First-principles data

zinc-blende CdTe (F-43m) / GW (G₀W₀@PBEsol) / calculated min. direct gap: 1.386 eV [lab value: band gap = 1.56 eV (0 K)]
delafossite copper aluminum dioxide (R$\bar{3}$m, rhombohedral) / PBEsol / atomic volume: 10 Å^3/atom [lab value: volume = 10.04 Å³/atom (diffraction)]